[PBEsol0+SOC] CsRbCd₂P₂ [P4mm], -1.6% biaxial strain in the (001) plane: computed Eg = 1.82 eV
[WC] Mn2NiPt9 [P-3m1], +2.4% biaxial strain in the (0001) plane: N(E) within ~0.4 eV of EF = 1.126 states/eV per atom, spin polarization near EF = 0.55 %, maximum atom-resolved spin moment = 3.737 μ_B
[DFT (r2SCAN)] TiNiZnIn [F4̄3m]: a-axis lattice constant = 6.217 Å, D_calc = 7.926 g/cm3, mean distance to the closest neighbouring atom = 2.692 Å
[BEEF-vdW] Ti₂Se [P6₃/mmc], on the lattice of Ti2Te: N(E) within ~0.2 eV of EF = 0.860 states/eV per atom
[MACE-MPA-0 (machine-learned potential)] MoIr₂Cu [I4/mmm]: bulk modulus B = 281 GPa
[DFT (LDA)] Zn3HgS3Te [Pmm2], on the lattice of Cd3HgS3Te: N(E) within ~0.2 eV of EF = 0.049 states/eV per atom
[rev-vdW-DF2] β-GaS [P6₃/mmc], +2.25% uniaxial strain along [0001], other dimensions held: strain energy per atom = 0.721 meV atom⁻¹, longitudinal stress in uniaxial tension (+) or compression (−) = 0.670 GPa
[DFT-PBEsol] D022 TaNi3 [I4/mmm], -2.4% biaxial strain in the (001) plane: lowest ω_opt(Γ) (< 0 if imaginary) = 158.8 1/cm
[DFT-PBEsol] AgGaGeSe₄ [I4̄], +1.2% uniaxial strain along [100]: lowest ω_opt(Γ) (< 0 if imaginary) = 50.09 1/cm
[hybrid DFT (HSE06)] Sc₂TiSiC [P4/mmm]: N(E) within ~0.2 eV of EF = 0.515 states/eV per atom, Hill shear modulus = 98.98 GPa, Hill-averaged Young's modulus = 238.0 GPa, elastic tensor component C11 = 289.9 GPa, elastic tensor component C12 = 28.83 GPa, elastic tensor component C13 = 59.74 GPa
[DFT-PBEsol] YZnIn₂ [C2/m]: N(E) within ~0.4 eV of EF = 0.352 states/eV per atom
[DFT-PBEsol] CdGa₂S₄ [P4̄2m]: mean atomic volume = 22.1 Å3/atom [lab value: CdGa2S4 (I-4): volume = 22.37 Å³/atom (diffraction)]
[hybrid DFT (HSE06)] Sr₂N₂Cl [C2/c], -3% biaxial strain in the (001) plane: computed Eg = 0.00 eV
[HSEsol] NiWS₄ [P2/c] (remark: doubtful: a missing or small moment may come from starting with too little spin, or none): N(E) within ~0.4 eV of EF = 0.391 states/eV per atom
[hybrid DFT (HSE06)] NbMo2Se2Te4 [P3m1] (remark: doubtful: it includes the strain energy of another functional's geometry): formation energy from the elements = -0.54 eV per atom
[DFT (r2SCAN)] Ag₄LiI₅ [R3̄m], on the lattice of Na4LiI5: mean distance to the closest neighbouring atom = 3.183 Å, average nearest-neighbor distance at the 6-coordinate Ag site = 3.179 Å
[DFT-PBEsol] Cd2Hg2ZnSTe4 [Cm]: formation energy from the elements = -0.31 eV per atom
[DFT (LDA)] Sr₄As₂BrI [R3̄m]: mean atomic volume = 32.0 Å3/atom
[DFT (r2SCAN)] hexagonal perovskite Ba₅Ta₄O₁₅, -0.8% uniaxial strain along [1-100]: lowest ω_opt(Γ) (< 0 if imaginary) = 65.76 1/cm
[mBEEF] AgSbSe₂S [Cmc2₁]: mean atomic volume = 24.9 Å3/atom
[DFT (r2SCAN)] Fe₂P₂O₇ [C2/m]: mean atomic volume = 11.0 Å3/atom [lab value: Fe2P2O7 (P21/c): volume = 10.37 Å³/atom (296 K, diffraction)]
[DFT-PBEsol] TiRhSi [P6₃/mmc]: lowest ω_opt(Γ) (< 0 if imaginary) = 108.5 1/cm, phonon contribution to the basal-plane electrical resistivity at 300 K = 41.68 micro-ohm cm, c-axis electron-phonon resistivity at 300 K = 12.35 micro-ohm cm, dimensionless electron–phonon coupling λel-ph = 0.638, electronic mean free path ℓ at 300 K = 3.683 nm
[DFT (r2SCAN)] Na₂AsPS₄ [P1], -1% uniaxial strain along [001]: a-axis lattice constant = 5.601 Å, length of lattice vector b = 5.762 Å, c = 6.759 Å, D_calc = 2.493 g/cm3, mean distance to the closest neighbouring atom = 2.310 Å, distance from arsenic to the closest atom in its first coordination shell = 2.176 Å
[DFT (LDA)] PbO₂ [I4₁/amd]: mean atomic volume = 15.5 Å3/atom [lab value: PbO2 (P42/mnm): volume = 13.88 Å³/atom (diffraction)]
[AM05] ZrPdAuZn [F4̄3m]: formation energy from the elements = -0.56 eV per atom
[PET-OMat-S (machine-learned potential)] BaMgZrSe₄ [P4/nbm], +1.6% biaxial strain in the (001) plane (remark: without LO-TO splitting): highest-frequency Γ mode without LO–TO splitting = 323 1/cm
[DFT-PBEsol] CsZnBiF6 [P312]: bulk modulus B = 26 GPa
[HISS] Au₂ZnGeTe₄ [I4̄]: computed direct band gap = 0.447 eV, hole conductivity effective mass (directional harmonic mean) = 0.093 m₀
[DFT (r2SCAN)] CaFe2O4-type SrIn₂O₄, +1.6% biaxial strain in the (001) plane, other dimensions held: mean distance to the closest neighbouring atom = 2.240 Å, distance from strontium to the closest atom in its first coordination shell = 2.568 Å, longest Sr bond length in the first coordination shell = 2.795 Å
[PET-OMAD-S (machine-learned potential)] LiCaRuGa₃ [R3m], +1.5% biaxial strain in the (0001) plane: strain energy per atom = 2.972 meV atom⁻¹, average of the two in-plane principal stresses (tension taken as positive) = 1.834 GPa
[MACE-MPA-0 (machine-learned potential)] Co3GeAl2 [P4/mmm]: lowest ω_opt(Γ) (< 0 if imaginary) = 129.8 1/cm
[hybrid DFT (HSE06)] wurtzite MgSe, -4.5% biaxial strain in the (10-10) plane, other dimensions held: lowest ω_opt(Γ) (< 0 if imaginary) = 49.10 1/cm